DFT results

According to PBEsol, orthorhombic ordered PtTe₀.₅Se₁.₅ (Pmc2₁) has a density of states within about 0.4 eV of the Fermi energy of 0.363 states/eV per atom and an E_mix (ref. PtTe₂ and PtSe₂, both Pnma) of -9.930 meV atom⁻¹.
According to PBEsol, a (110)-oriented orthorhombic Au₈Ag₃Ga₂ surface (Cmmm) (film 20.9 angstroms in thickness) has a surface formation energy of 0.87 J m⁻².
According to SevenNet-l3i5 (machine-learned potential), monoclinic CuAgSi₄P₆ (Cm) has a Hill shear modulus of 31.54 GPa, an isotropic Young's modulus in the Voigt–Reuss–Hill (VRH) scheme of 83.50 GPa, an ω_max(Γ) of the simulation cell of 435.6 1/cm, an E_mix (ref. CuSi₂P₃ and AgSi₂P₃, both Imm2) of 3.841 meV atom⁻¹, a Hill-averaged Poisson ratio of 0.324 and a polycrystalline longitudinal sound velocity of 5.881 km s⁻¹.
At the PET-MAD-S 1.6+D3(BJ) (machine-learned potential) level, a (112̄0)-oriented trigonal InAlSbAs surface (P3m1) (film 17.3 angstroms in thickness) shows a surface formation energy of 0.65 J m⁻².
According to r2SCAN+SOC, Pt substituting for Pd (site 1 of 4) in LaHf2Pd9 (P4/mmm) (1 in 18) (remark: doubtful: it includes the strain energy of another functional's geometry) has a substitutional energy of -0.14 eV.
At the r2SCAN level, the Zn_Al defect (6-fold site) in monoclinic Y₃Ag₂Al₇ (C2/m) (on 1 of 21 sublattice sites) shows a density of states within about 0.4 eV of the Fermi energy of 0.363 states/eV per atom.
According to HSE12s+SOC, a (001)-oriented monoclinic SrGeN₂ surface (P2₁/c) (film 5.2 angstroms in thickness) has a valence band maximum below the vacuum level of 3.90 eV.
At the HISS level, a (100)-oriented tetragonal Hf₄Ru₃Ir surface (I4/mmm) (film 9.1 angstroms in thickness) shows a work function Φ of 4.52 eV.
According to AM05, the (10-10) surface of CoNiAs (P-62m) (15.6 Å film) has a density of states within about 0.2 eV of the Fermi energy of 0.921 states/eV per atom.
At the PBEsol level, a (110)-oriented orthorhombic FeIr₂Rh surface (Pmm2) (film 8.7 angstroms in thickness) (remark: not the ground state) shows a magnetization M of 0.61 Bohr magnetons per atom.
Measurements on MgO2 (Pa-3) find an optical gap of 4.41 eV (nanostructure, UV-Vis absorption). At the HSE06 level, the Ga_Mg defect in cubic MgO₂ (on 1 of 16 sublattice sites) shows a theoretical maximum bandgap in the neighbourhood of the Fermi energy of 4.085 eV, a theoretical electronic gap between occupied and empty levels of 1.277 eV, a net spin magnetization integrated over the cell of 1 μ_B and a maximum atom-resolved spin moment of 0.278 μ_B.
At the PBEsol level, the (110) surface of ScTiIrNi (F-43m) (8.8 Å film) shows a work function Φ of 3.87 eV.